Relaxed structures from a DFT study of C on O's site in SrBi2Ta2O9 (Cmc21)

They can include metastable forms and reference structures, such as a clean host or a free molecule. Learned potentials proposed many of the starting structures, and made any amorphous part.

A periodic cell (Bi16CO71Sr8Ta16, charge +2), relaxed in r2SCAN with forces of up to 0.36 eV/Å left:
112
Lattice="0 0 -11.1166 0 11.1055 -5.5583 12.5713 -2.7764 0" pbc="T T T"
O 10.616 8.389 -15.372
O 1.769 8.433 -15.348
O 6.308 8.416 -15.121
O 8.626 4.525 -14.06
O 0.048 6.715 -14.09
Ta 10.458 4.182 -13.973
Sr 12.548 6.892 -13.978
O 3.972 7.353 -13.996
Ta 2.12 6.991 -13.922
Bi 5.034 4.034 -13.551
Bi 7.531 6.767 -13.574
Bi 5.014 9.508 -13.515
O 2.111 5.417 -12.791
O 10.537 8.331 -12.658
O 1.734 2.685 -12.592
O 10.512 2.746 -12.632
O 10.893 5.531 -12.604
O 1.684 8.243 -12.545
O 6.344 2.724 -12.382
O 6.269 5.495 -12.326
O 6.328 8.258 -12.321
Sr 12.567 -1.405 -11.274
O 8.621 1.025 -11.279
O 3.98 3.83 -11.345
O 8.637 6.613 -11.339
O 3.957 9.356 -11.347
O 0.036 9.989 -11.291
Ta 10.451 1.377 -11.191
Ta 2.123 4.124 -11.221
Sr 12.553 4.14 -11.178
O 0.023 4.362 -11.243
Ta 10.47 6.932 -11.205
Ta 2.106 9.724 -11.202
Bi 5.12 1.594 -10.885
Bi 7.504 -1.204 -10.8
Bi 7.569 4.365 -10.76
Bi 5.061 7.096 -10.794
O 2.398 0.133 -10.205
O 2.107 5.672 -10.015
O 10.471 8.375 -9.86
O 10.908 -0.004 -9.805
O 1.809 2.817 -9.791
O 10.48 2.795 -9.837
O 10.861 5.596 -9.837
O 1.758 8.434 -9.792
O 6.257 0.119 -9.594
O 6.343 2.88 -9.587
O 6.309 5.682 -9.572
O 6.309 8.411 -9.562
Ta 2.376 1.183 -8.66
O 8.536 -1.003 -8.515
Sr 12.47 1.532 -8.451
O 12.566 3.989 -8.524
O 8.616 4.552 -8.538
Ta 2.118 6.909 -8.476
O 3.954 7.299 -8.491
Ta 10.364 -1.338 -8.398
O 4.105 1.851 -8.408
Ta 10.454 4.213 -8.41
Sr 12.555 6.946 -8.402
C 0.202 1.41 -8.299
Bi 7.47 1.253 -8.035
Bi 5.003 3.996 -7.998
Bi 7.517 6.795 -7.998
Bi 5.007 9.537 -8.001
O 0.924 2.144 -7.481
O 2.218 -0.21 -7.363
O 2.069 5.327 -7.29
O 10.497 2.791 -7.064
O 10.475 8.323 -7.054
O 10.755 0.018 -7.021
O 10.845 5.571 -7.029
O 1.683 8.167 -7.02
O 6.248 -0.053 -6.773
O 6.302 2.746 -6.772
O 6.309 8.268 -6.788
O 6.263 5.505 -6.749
O 3.764 3.602 -5.997
O 3.974 9.25 -5.852
O 0.067 4.372 -5.751
Ta 2.113 9.599 -5.751
O 8.554 1.12 -5.663
O 8.619 6.652 -5.653
O 0.07 9.961 -5.695
Ta 10.376 1.389 -5.631
Sr 12.499 4.172 -5.614
Ta 2.042 4.288 -5.574
Ta 10.448 6.95 -5.613
Sr 12.422 -1.4 -5.413
Bi 5.025 1.551 -5.25
Bi 7.494 -1.219 -5.228
Bi 7.513 4.328 -5.225
Bi 5.051 7.135 -5.232
O 2.124 0.185 -4.513
O 2.267 5.729 -4.449
O 10.52 2.829 -4.31
O 1.7 2.857 -4.293
O 10.868 5.592 -4.254
O 10.806 0.068 -4.229
O 6.255 0.087 -4.002
O 6.28 2.874 -4.029
O 6.261 5.623 -3.981
O 3.964 1.777 -2.969
O 12.569 -1.606 -2.902
O 8.574 -1.035 -2.924
Ta 2.132 1.39 -2.89
Ta 10.408 -1.366 -2.828
Sr 12.534 1.394 -2.799
Bi 7.526 1.216 -2.5
O 2.138 -0.195 -1.763
O 10.845 -0.024 -1.469
O 6.246 -0.042 -1.231

A periodic cell (Bi16CO71Sr8Ta16, charge +2, atomic moments summing to 1.2 μB), relaxed in r2SCAN with forces of up to 0.23 eV/Å left:
112
Lattice="0 0 -11.1166 0 11.1055 -5.5583 12.5713 -2.7764 0" pbc="T T T"
O 1.738 8.419 -15.361
O 10.628 8.394 -15.38
O 6.305 8.426 -15.121
O 8.638 4.523 -14.083
O 0.052 6.699 -14.108
Ta 10.477 4.188 -13.984
Sr 12.557 6.945 -13.957
O 3.962 7.355 -14.037
Ta 2.104 6.997 -13.94
Bi 7.537 6.781 -13.559
Bi 5.038 4.037 -13.547
Bi 5.017 9.524 -13.512
O 2.096 5.428 -12.781
O 10.547 2.746 -12.655
O 10.429 8.299 -12.662
O 1.736 2.692 -12.575
O 10.897 5.526 -12.608
O 1.688 8.254 -12.562
O 6.346 2.72 -12.396
O 6.279 5.491 -12.329
O 6.318 8.253 -12.319
O 4 3.85 -11.375
O 8.588 1.07 -11.343
O 8.629 6.57 -11.303
O 3.958 9.33 -11.33
O 0.029 9.99 -11.307
Sr 12.547 -1.362 -11.228
Ta 10.417 1.383 -11.201
Ta 2.146 4.141 -11.225
Sr 12.556 4.133 -11.18
O 0.031 4.325 -11.193
Ta 10.465 6.931 -11.21
Ta 2.109 9.731 -11.206
Bi 5.147 1.571 -10.906
Bi 7.492 -1.227 -10.82
Bi 7.58 4.372 -10.765
Bi 5.048 7.103 -10.781
O 2.261 0.112 -10.082
O 2.13 5.678 -10.013
O 10.465 2.821 -9.869
O 10.482 8.372 -9.862
O 10.769 0.017 -9.814
O 1.921 2.819 -9.771
O 10.876 5.595 -9.832
O 1.74 8.426 -9.8
O 6.274 0.109 -9.613
O 6.351 2.865 -9.591
O 6.298 5.661 -9.559
O 6.308 8.406 -9.554
Ta 2.442 1.249 -8.607
O 8.496 -1.076 -8.495
Sr 12.482 1.489 -8.485
O 8.621 4.562 -8.532
O 0.001 6.745 -8.525
Ta 2.108 6.919 -8.475
O 3.951 7.312 -8.493
Ta 10.31 -1.35 -8.403
O 4.198 1.696 -8.42
Ta 10.461 4.21 -8.42
Sr 12.559 6.958 -8.408
C 0.132 1.445 -8.185
Bi 7.457 1.265 -8.04
Bi 5.048 4.029 -8.012
Bi 7.523 6.793 -7.993
Bi 4.998 9.532 -8.002
O 0.99 2.195 -7.458
O 2.255 -0.165 -7.301
O 2.065 5.353 -7.277
O 10.5 2.765 -7.092
O 10.463 8.327 -7.061
O 10.75 -0.015 -7.032
O 10.858 5.562 -7.031
O 1.688 8.193 -7.021
O 6.252 -0.056 -6.776
O 6.308 2.739 -6.788
O 6.252 5.49 -6.766
O 6.304 8.273 -6.775
O 3.732 3.556 -6.052
O 0.061 4.352 -5.769
O 3.963 9.288 -5.814
O 8.565 1.103 -5.671
O 8.63 6.641 -5.678
Ta 2.097 9.623 -5.74
O 0.057 9.981 -5.724
Ta 10.387 1.386 -5.639
Sr 12.509 4.164 -5.632
Ta 2.03 4.269 -5.59
Ta 10.466 6.95 -5.623
Sr 12.454 -1.412 -5.425
Bi 5.028 1.551 -5.251
Bi 7.499 -1.218 -5.225
Bi 7.532 4.34 -5.209
Bi 5.027 7.15 -5.201
O 2.115 0.154 -4.464
O 2.273 5.7 -4.448
O 10.521 2.834 -4.335
O 1.701 2.853 -4.284
O 10.89 5.601 -4.258
O 10.821 0.065 -4.24
O 6.25 0.08 -4.006
O 6.279 2.885 -4.045
O 6.274 5.646 -3.988
O 3.963 1.789 -2.974
O 8.583 -1.026 -2.939
O 0.001 1.177 -2.89
Ta 2.131 1.403 -2.877
Ta 10.42 -1.364 -2.836
Sr 12.537 1.388 -2.795
Bi 7.536 1.22 -2.507
O 2.157 -0.159 -1.712
O 10.841 -0.016 -1.474
O 6.25 -0.047 -1.241

A periodic cell (Bi16CO71Sr8Ta16, charge +4), relaxed in r2SCAN with forces of up to 0.76 eV/Å left:
112
Lattice="0 0 -11.1166 0 11.1055 -5.5583 12.5713 -2.7764 0" pbc="T T T"
O 10.523 8.424 -15.386
O 1.856 8.448 -15.347
O 6.318 8.407 -15.211
O 0.131 6.757 -14.077
Ta 10.465 4.21 -13.958
O 4.032 7.363 -14.003
Sr 0.011 9.633 -13.994
O 8.641 4.497 -13.947
Ta 2.171 7.015 -13.925
Bi 7.575 6.744 -13.573
Bi 5.027 9.487 -13.584
O 2.228 5.444 -12.709
O 10.516 8.41 -12.662
O 1.882 2.782 -12.578
O 10.668 2.811 -12.564
O 10.919 5.587 -12.615
O 1.75 8.291 -12.558
O 6.317 2.792 -12.472
O 6.242 5.486 -12.387
O 6.362 8.277 -12.359
Sr 12.477 -1.39 -11.458
O 8.649 6.648 -11.416
O 8.517 1.206 -11.251
O 4.002 9.385 -11.338
O 0.05 10.024 -11.314
Ta 10.313 1.419 -11.186
Ta 1.954 4.196 -11.191
Sr 12.547 4.243 -11.177
Ta 10.484 6.99 -11.239
Ta 2.146 9.767 -11.219
Bi 5.187 1.446 -11.07
O 0.129 4.301 -11.051
Bi 7.504 -1.297 -10.894
Bi 7.518 4.324 -10.884
Bi 5.053 7.149 -10.834
O 2.91 -0.001 -10.049
O 2.283 5.693 -10.018
O 2.467 2.854 -9.87
O 10.487 8.421 -9.866
O 10.811 0.048 -9.844
O 10.5 2.834 -9.818
O 10.847 5.656 -9.843
O 1.78 8.451 -9.819
O 6.25 0.088 -9.714
O 6.29 2.862 -9.697
O 6.294 5.66 -9.636
O 6.348 8.418 -9.624
O 0.591 0.844 -9.204
Ta 2.682 1.201 -8.652
O 8.452 -1.015 -8.559
O 0.047 6.798 -8.573
O 8.616 4.58 -8.486
Ta 2.131 6.973 -8.475
O 3.988 7.365 -8.502
Ta 10.277 -1.289 -8.422
Ta 10.449 4.286 -8.423
Sr 0.032 9.793 -8.435
C 0.088 1.602 -8.279
Sr 12.356 1.614 -8.345
Bi 7.427 1.267 -8.2
O 4.36 1.698 -8.146
Bi 7.552 6.795 -8.112
Bi 4.983 9.502 -8.093
Bi 5.03 4.03 -8.037
O 1.041 2.257 -7.625
O 2.288 -0.082 -7.269
O 2.073 5.403 -7.275
O 10.605 0.11 -7.052
O 10.911 5.636 -7.057
O 10.535 8.397 -7.057
O 10.532 2.886 -7.019
O 1.715 8.248 -7.037
O 6.289 -0.018 -6.831
O 6.396 2.822 -6.818
O 6.285 5.524 -6.828
O 6.349 8.289 -6.85
O 3.814 3.649 -6.036
O 4.005 9.175 -5.986
O 8.638 6.675 -5.755
O 0.106 4.364 -5.747
Ta 2.166 9.661 -5.734
Ta 10.324 1.45 -5.626
Sr 12.535 4.223 -5.616
Ta 2.085 4.322 -5.598
Ta 10.456 6.986 -5.627
O 0.133 9.984 -5.644
Sr 12.481 -1.338 -5.459
O 8.513 1.251 -5.538
Bi 5.064 1.523 -5.426
Bi 7.561 4.326 -5.391
Bi 7.521 -1.214 -5.31
Bi 5.051 7.151 -5.334
O 2.112 0.147 -4.412
O 2.31 5.713 -4.412
O 10.809 0.092 -4.273
O 10.583 2.836 -4.252
O 1.772 2.865 -4.321
O 10.842 5.604 -4.262
O 6.265 0.093 -4.092
O 6.327 2.87 -4.131
O 6.29 5.554 -4.044
O 4.026 1.763 -3.02
Ta 10.407 -1.314 -2.877
O 8.573 -0.983 -2.942
O 0.016 1.299 -2.902
Sr 12.526 1.428 -2.909
Ta 2.207 1.451 -2.91
Bi 7.52 1.233 -2.676
Bi 5.144 4.071 -2.729
O 2.142 -0.049 -1.626
O 10.798 0.096 -1.496
O 6.264 -0.008 -1.295

A periodic cell (Bi16CO71Sr8Ta16, charge -1, atomic moments summing to 0.6 μB), relaxed in r2SCAN with forces of up to 0.14 eV/Å left:
112
Lattice="0 0 -11.1166 0 11.1055 -5.5583 12.5713 -2.7764 0" pbc="T T T"
O 10.414 8.419 -15.532
O 1.706 8.391 -15.396
O 6.302 8.424 -15.11
O 8.623 4.552 -14.095
O -0.001 6.706 -14.093
O 3.954 7.314 -14.088
Ta 10.464 4.171 -14.01
Ta 2.11 6.947 -14.009
Sr 0.003 9.655 -13.955
Bi 5.037 4.003 -13.533
Bi 7.553 6.761 -13.528
Bi 5.024 9.522 -13.519
O 10.468 2.674 -12.783
O 2.093 5.448 -12.786
O 10.262 8.177 -12.758
O 1.714 2.714 -12.607
O 10.871 5.473 -12.6
O 1.703 8.248 -12.6
O 6.299 2.699 -12.348
O 6.284 5.459 -12.338
O 6.306 8.229 -12.324
O 8.58 1.052 -11.356
O 3.983 3.838 -11.369
O 0.006 9.996 -11.368
O 12.567 1.606 -11.276
O 8.618 6.514 -11.273
O 3.959 9.274 -11.275
Sr 12.57 -1.348 -11.193
Ta 10.439 1.377 -11.218
Ta 2.125 4.154 -11.22
Sr 0.001 6.912 -11.2
Ta 10.459 6.924 -11.228
Ta 2.117 9.7 -11.227
Bi 7.553 4.343 -10.758
Bi 7.559 -1.179 -10.701
Bi 4.984 1.595 -10.703
Bi 5.03 7.109 -10.743
O 2.169 0.09 -9.975
O 10.436 2.905 -10.007
O 2.125 5.681 -10.008
O 10.482 8.416 -9.974
O 10.744 0.1 -9.838
O 1.827 2.875 -9.84
O 10.911 5.618 -9.826
O 1.664 8.395 -9.824
O 6.228 0.106 -9.558
O 6.312 2.889 -9.568
O 6.285 5.646 -9.551
O 6.304 8.419 -9.549
O 8.545 -0.929 -8.585
O 4.02 1.854 -8.581
O 3.936 7.322 -8.554
C 0.001 1.177 -8.478
O 12.569 3.881 -8.53
Ta 10.483 4.177 -8.455
O 8.64 4.565 -8.542
Ta 2.091 6.952 -8.456
Ta 10.472 -1.424 -8.421
Ta 2.098 1.351 -8.42
Sr 0 4.117 -8.442
Sr 0.002 9.749 -8.416
Bi 7.563 1.163 -7.993
Bi 5.008 3.941 -7.995
Bi 7.543 6.765 -7.98
Bi 5.038 9.561 -7.968
O 2.32 -0.155 -7.2
O 10.447 2.666 -7.215
O 2.116 5.441 -7.216
O 10.457 8.23 -7.204
O 10.902 5.485 -7.051
O 1.677 8.26 -7.052
O 10.83 -0.091 -7.03
O 1.739 2.685 -7.028
O 6.258 -0.091 -6.772
O 6.304 2.699 -6.766
O 6.277 5.473 -6.763
O 6.291 8.224 -6.786
O 8.613 1.008 -5.764
O 12.567 1.613 -5.764
O 3.952 3.792 -5.752
O 8.636 6.549 -5.781
O 3.945 9.32 -5.789
Ta 10.462 1.375 -5.677
Ta 2.106 4.152 -5.676
Ta 10.475 6.93 -5.675
Ta 2.103 9.707 -5.675
O 0.007 9.995 -5.729
Sr -0.001 1.396 -5.608
Sr 0.002 6.917 -5.639
Bi 7.537 -1.212 -5.192
Bi 5.035 1.574 -5.216
Bi 7.529 4.334 -5.23
Bi 5.059 7.111 -5.218
O 2.102 0.088 -4.417
O 10.456 2.874 -4.433
O 2.107 5.652 -4.434
O 10.867 0.07 -4.265
O 1.698 2.847 -4.265
O 10.876 5.613 -4.28
O 6.259 0.089 -4.01
O 6.302 2.87 -4.009
O 6.294 5.654 -4.002
O 8.619 -1.027 -3.006
O 3.951 1.775 -2.996
Ta 10.464 -1.371 -2.889
O 0.002 1.16 -2.949
Ta 2.108 1.408 -2.889
Sr 12.569 1.399 -2.847
Bi 7.518 1.23 -2.403
O 2.127 -0.1 -1.649
O 10.849 -0.062 -1.491
O 6.265 -0.092 -1.231

A periodic cell (Bi16CO71Sr8Ta16, charge +1, atomic moments summing to 0.6 μB), relaxed in r2SCAN with forces of up to 0.46 eV/Å left:
112
Lattice="0 0 -11.1166 0 11.1055 -5.5583 12.5713 -2.7764 0" pbc="T T T"
O 1.743 8.421 -15.369
O 10.646 8.398 -15.383
O 6.314 8.429 -15.107
O 8.634 4.54 -14.058
O 0.049 6.703 -14.109
Ta 10.469 4.191 -13.981
O 3.964 7.356 -14.029
Sr -0.001 9.719 -13.962
Ta 2.108 6.985 -13.944
Bi 5.024 4.033 -13.536
Bi 7.544 6.761 -13.549
Bi 5.015 9.503 -13.497
O 2.111 5.411 -12.823
O 10.53 2.746 -12.667
O 10.411 8.301 -12.656
O 1.72 2.691 -12.609
O 10.905 5.53 -12.605
O 1.686 8.228 -12.554
O 6.319 2.709 -12.379
O 6.279 5.479 -12.326
O 6.326 8.244 -12.307
O 3.993 3.839 -11.383
O 8.602 1.056 -11.335
O 8.636 6.554 -11.304
O 3.961 9.311 -11.309
O 0.031 9.995 -11.322
Sr 0.012 1.398 -11.201
Ta 10.44 1.377 -11.202
Ta 2.129 4.126 -11.226
Sr 12.554 4.133 -11.181
O 0.026 4.365 -11.239
Ta 10.468 6.926 -11.205
Ta 2.112 9.713 -11.204
Bi 5.101 1.598 -10.853
Bi 7.522 -1.195 -10.76
Bi 5.052 7.096 -10.761
Bi 7.571 4.363 -10.747
O 2.272 0.117 -10.15
O 2.128 5.689 -10.043
O 10.463 2.826 -9.881
O 10.477 8.372 -9.869
O 10.819 0.034 -9.834
O 1.87 2.83 -9.836
O 10.889 5.597 -9.828
O 1.722 8.419 -9.797
O 6.257 0.124 -9.58
O 6.331 2.877 -9.579
O 6.312 5.676 -9.557
O 6.313 8.411 -9.543
Ta 2.312 1.2 -8.592
O 8.565 -0.967 -8.535
Sr 12.493 1.447 -8.464
O 12.569 3.945 -8.521
O 8.626 4.56 -8.539
Ta 2.107 6.906 -8.48
O 3.946 7.304 -8.509
Ta 10.416 -1.349 -8.389
O 4.073 1.866 -8.41
Ta 10.466 4.199 -8.421
Sr 12.56 6.953 -8.405
C 0.169 1.402 -8.257
Bi 7.49 1.229 -8.017
Bi 4.992 3.975 -7.992
Bi 7.525 6.787 -7.976
Bi 5.017 9.55 -7.982
O 1.018 2.225 -7.43
O 2.296 -0.246 -7.332
O 2.08 5.318 -7.306
O 10.477 2.77 -7.091
O 10.463 8.324 -7.068
O 10.733 0.02 -7.008
O 10.854 5.558 -7.033
O 1.69 8.173 -7.027
O 6.257 -0.063 -6.763
O 6.303 2.741 -6.766
O 6.311 8.266 -6.775
O 6.264 5.5 -6.737
O 3.765 3.593 -5.987
O 3.969 9.282 -5.827
O 8.549 1.115 -5.651
O 0.047 4.399 -5.748
O 8.638 6.647 -5.67
Ta 2.109 9.621 -5.745
O 0.055 9.963 -5.746
Ta 10.377 1.394 -5.631
Sr 12.506 4.176 -5.623
Ta 2.024 4.263 -5.604
Ta 10.473 6.951 -5.625
Sr 12.441 -1.399 -5.48
Bi 7.508 -1.214 -5.197
Bi 5.024 1.561 -5.242
Bi 7.514 4.327 -5.223
Bi 5.059 7.138 -5.214
O 2.121 0.158 -4.5
O 2.256 5.705 -4.473
O 1.682 2.847 -4.306
O 10.505 2.858 -4.337
O 10.889 5.611 -4.252
O 10.826 0.076 -4.238
O 6.247 0.082 -3.988
O 6.276 2.885 -4.03
O 6.279 5.645 -3.981
O 3.948 1.794 -2.989
O 12.568 -1.615 -2.919
O 8.595 -1.021 -2.948
Ta 2.116 1.396 -2.897
Ta 10.435 -1.364 -2.838
Sr 12.539 1.396 -2.807
Bi 7.525 1.225 -2.471
O 2.152 -0.181 -1.754
O 10.86 -0.021 -1.479
O 6.248 -0.047 -1.218

A periodic cell (Bi16CO71Sr8Ta16, charge +3, atomic moments summing to 0.6 μB), relaxed in r2SCAN with forces of up to 0.22 eV/Å left:
112
Lattice="0 0 -11.1166 0 11.1055 -5.5583 12.5713 -2.7764 0" pbc="T T T"
O 1.678 8.348 -15.407
O 10.714 8.367 -15.388
O 6.298 8.42 -15.146
O 8.612 4.558 -14.1
O 0.005 6.661 -14.129
O 3.945 7.35 -14.118
Ta 10.456 4.201 -14
Sr 12.569 6.947 -13.968
Ta 2.098 6.977 -13.997
Bi 5.045 4.007 -13.591
Bi 7.528 6.779 -13.579
Bi 5.043 9.568 -13.585
O 10.49 2.735 -12.697
O 2.094 5.513 -12.691
O 10.557 8.341 -12.661
O 1.74 2.759 -12.62
O 10.863 5.526 -12.64
O 1.709 8.306 -12.637
O 6.34 2.712 -12.388
O 6.299 8.256 -12.358
O 6.257 5.484 -12.349
O 8.593 1.046 -11.384
O 8.605 6.62 -11.387
O 3.971 9.396 -11.371
Sr 0.005 1.372 -11.312
Ta 10.429 1.374 -11.254
O 3.987 3.824 -11.332
Ta 2.152 4.151 -11.247
Sr 12.569 4.181 -11.221
O 0.001 4.357 -11.244
Ta 10.445 6.925 -11.219
O 12.569 7.072 -11.226
Ta 2.132 9.7 -11.218
Bi 7.467 -1.262 -10.892
Bi 5.111 1.54 -10.895
Bi 7.532 4.331 -10.816
Bi 5.058 7.089 -10.819
O 10.481 2.811 -9.908
O 2.085 5.588 -9.904
O 10.758 5.566 -9.855
O 1.806 8.343 -9.856
O 10.472 8.343 -9.861
O 1.852 0.035 -9.824
O 10.773 0.009 -9.813
O 1.79 2.781 -9.814
O 6.285 0.076 -9.632
O 6.315 2.85 -9.618
O 6.287 5.648 -9.589
O 6.302 8.398 -9.571
Sr 12.57 1.645 -8.678
Ta 10.332 -1.426 -8.51
O 8.542 -1.18 -8.491
Ta 2.241 1.351 -8.511
O 4.032 1.603 -8.5
O 12.57 4.095 -8.522
Ta 10.412 4.171 -8.462
O 8.57 4.479 -8.501
Ta 2.15 6.949 -8.462
O 3.994 7.271 -8.495
Sr 12.569 6.879 -8.444
Bi 7.52 1.259 -8.064
Bi 5.033 9.53 -8.073
Bi 5.065 4.022 -8.032
Bi 7.503 6.771 -8.004
C 0.006 2.029 -7.719
O 11.395 -0.169 -7.185
O 1.185 2.612 -7.183
O 10.585 2.685 -7.169
O 1.989 5.467 -7.165
O 2.022 0.014 -7.098
O 10.768 5.522 -7.054
O 1.789 8.303 -7.056
O 10.392 8.325 -7.057
O 6.295 -0.07 -6.821
O 6.318 2.681 -6.828
O 6.238 5.469 -6.792
O 6.285 8.282 -6.792
O 3.745 3.569 -6.064
O 8.838 0.781 -6.049
O 12.564 7.119 -5.822
Sr 12.567 4.21 -5.705
O 8.604 6.629 -5.657
Ta 10.464 6.9 -5.69
O 3.951 9.388 -5.654
Ta 2.098 9.676 -5.689
Ta 10.562 1.414 -5.63
Ta 2.017 4.191 -5.631
O 0.005 4.452 -5.588
Bi 7.539 -1.25 -5.29
Sr 0.005 1.182 -5.336
Bi 5.054 1.523 -5.279
Bi 7.538 4.386 -5.204
Bi 4.974 7.16 -5.187
O 10.309 2.788 -4.373
O 2.271 5.564 -4.372
O 2.096 0.009 -4.297
O 10.882 0 -4.289
O 1.705 2.774 -4.29
O 10.88 5.571 -4.288
O 6.299 0.072 -4.062
O 6.279 2.88 -4.071
O 6.223 5.639 -4.004
O 8.596 -0.993 -2.961
O 3.994 1.75 -2.97
Ta 10.425 -1.378 -2.859
Ta 2.165 1.399 -2.859
O -0.001 1.123 -2.832
Sr 0.006 4.151 -2.817
Bi 7.562 1.206 -2.492
O 2.171 0.001 -1.491
O 10.851 -0.021 -1.501
O 6.251 -0.064 -1.282

A periodic cell (Bi16CO71Sr8Ta16, charge +6), relaxed in r2SCAN with forces of up to 0.63 eV/Å left:
112
Lattice="0 0 -11.1166 0 11.1055 -5.5583 12.5713 -2.7764 0" pbc="T T T"
O 10.399 8.361 -15.456
O 1.796 8.381 -15.407
O 6.341 8.384 -15.229
O 0.102 6.704 -14.109
O 4.018 7.373 -14.117
Ta 10.437 4.25 -13.954
Ta 2.162 7.022 -13.975
Sr 0.035 9.713 -14.022
O 8.614 4.541 -13.918
Bi 5.08 9.562 -13.661
Bi 7.557 6.758 -13.611
O 10.898 5.616 -12.656
O 10.61 8.45 -12.677
O 10.625 2.786 -12.636
O 2.243 5.524 -12.644
O 1.767 8.36 -12.637
O 1.997 2.801 -12.548
O 6.277 2.782 -12.447
O 6.204 5.499 -12.412
O 6.341 8.288 -12.392
O 8.622 6.733 -11.481
O 8.514 1.236 -11.362
Sr 0.022 1.343 -11.358
O 4.024 9.504 -11.421
Ta 10.307 1.418 -11.233
Ta 1.946 4.229 -11.214
Sr 12.554 4.337 -11.228
O 0.119 4.362 -11.161
Ta 10.451 7.014 -11.239
Ta 2.185 9.759 -11.232
O 0.021 9.893 -11.204
Bi 7.477 -1.349 -10.998
Bi 5.186 1.391 -10.989
Bi 7.457 4.272 -10.969
Bi 5.086 7.132 -10.89
O 2.277 0.057 -9.914
O 10.534 2.85 -9.895
O 2.276 5.618 -9.907
O 10.695 5.636 -9.867
O 1.922 8.405 -9.867
O 10.489 8.42 -9.855
O 10.715 0.072 -9.777
O 2.147 2.864 -9.774
O 6.308 0.033 -9.726
O 6.265 2.864 -9.732
O 6.271 5.634 -9.67
O 6.332 8.419 -9.643
O 0.076 6.942 -8.652
Ta 10.202 -1.444 -8.589
O 0.082 1.288 -8.65
Ta 2.499 1.305 -8.564
Sr 12.549 1.835 -8.592
Ta 10.406 4.247 -8.481
Ta 2.193 7.011 -8.466
Sr 0.04 9.724 -8.457
O 8.437 -1.152 -8.426
O 8.583 4.495 -8.376
O 4.037 7.347 -8.411
O 4.265 1.532 -8.343
Bi 7.548 1.258 -8.121
Bi 5.078 4.019 -8.081
Bi 7.533 6.759 -8.121
Bi 5.02 9.501 -8.14
C 0.074 2.165 -7.712
O 11.502 -0.184 -7.258
O 1.206 2.612 -7.254
O 1.971 5.507 -7.172
O 2.044 0.083 -7.13
O 10.685 2.765 -7.148
O 10.914 5.558 -7.087
O 1.746 8.326 -7.067
O 10.512 8.345 -7.079
O 6.326 -0.041 -6.856
O 6.391 2.74 -6.855
O 6.253 5.487 -6.859
O 6.337 8.305 -6.85
O 8.897 0.855 -6.157
O 3.769 3.614 -6.096
O 8.62 6.582 -5.838
O 4.016 9.342 -5.806
Ta 10.461 6.885 -5.729
Sr 0.035 7.029 -5.654
Ta 2.169 9.674 -5.724
Ta 10.566 1.508 -5.6
Ta 2.079 4.269 -5.604
O 0.033 4.444 -5.594
O 0.036 9.97 -5.636
Bi 7.565 -1.262 -5.392
Bi 5.08 1.466 -5.393
Bi 7.55 4.358 -5.411
Bi 4.995 7.149 -5.267
Sr 0.029 1.226 -5.25
O 2.35 5.611 -4.356
O 10.856 0.048 -4.301
O 2.113 0.073 -4.321
O 1.768 2.829 -4.289
O 10.311 2.826 -4.319
O 10.828 5.571 -4.293
O 6.317 2.863 -4.157
O 6.362 0.097 -4.145
O 6.246 5.554 -4.079
O 4.07 1.708 -3.048
O 8.606 -0.945 -2.853
Ta 2.251 1.428 -2.878
Sr 0.006 4.174 -2.861
Ta 10.422 -1.322 -2.841
O 0.052 1.279 -2.806
Bi 5.114 4.034 -2.755
Bi 7.544 1.229 -2.616
O 2.152 -0.005 -1.547
O 10.859 0.053 -1.448
O 6.267 -0.017 -1.317
